Computed values

According to PBEsol, Cr2Tl (100) [I4/mmm, No. 139] (7.6 Å film) (remark: doubtful) has a mean nearest-neighbor separation of 2.298 Å, a film thickness t from the outermost nuclear positions of 6.710 Å and a separation of the closest pair of atoms of 2.019 Å.
At the HSE06@PBE level, lithium metagermanate (110) [Cmc21, No. 36] (4.8 Å film) shows an E_vac − E_VBM of 7.28 eV.
According to PBEsol, Si-site In in ordered Ge0.9Si0.1 [R3m, No. 160] (1 in 4) has a lattice parameter a of 4.011 Å, a unit-cell parameter c of 49.16 Å, a ⟨dNN⟩ (dopant site, 4-fold coordination) of 2.566 Å and a relative variation of the volume per atom of 1.481 %.
At the LDA level, m-hafnium dioxide (010) (10.4 Å film) shows an E_vac − E_VBM of 4.01 eV.
At the PBEsol level, Al-site Pb in L12 yttrium trialuminide (1 in 24) shows an electronic DOS in a window of about ±0.4 eV centered on the Fermi energy of 0.335 states/eV per atom.
According to LDA, a sheet of BiCrS2Br2 [Pmm2, No. 25] (2 layers) has a theoretical VBM–CBM gap of 0.00 eV.
According to PBE, tin(II) fluoride [P41212, No. 92] has a V/N of 19.7 Å³ per atom. When SnF2 (P212121) is measured, the volume is 18.11 Å³/atom (diffraction).
According to PBEsol, C-site P (site 6 of 6) in TiSiC2 [P3m1, No. 156] (1 in 18) has a lattice parameter a of 3.192 Å, a unit-cell parameter c of 16.14 Å, a ⟨dNN⟩ (dopant site, 4-fold coordination) of 2.318 Å and a relative variation of the volume per atom of 2.532 %.
According to PET-OMat-S (machine-learned potential), Cd5SSe2Te2 [Cm] has a Debye temperature from elastic constants of 177.7 K.
According to PBEsol, the (11-20) surface of hexagonal MnCoGe [P63/mmc] (6.1 Å film) has a vacuum work function of 4.59 eV.
According to rev-vdW-DF2, ordered GeS0.5Se0.5 [Pmc21, No. 26] has a V/N of 22.3 Å³ per atom.
According to PBE, Cd2ZnSeTe2 (010) [Imm2, No. 44] (6.5 Å film) has a theoretical VBM–CBM gap of 1.28 eV.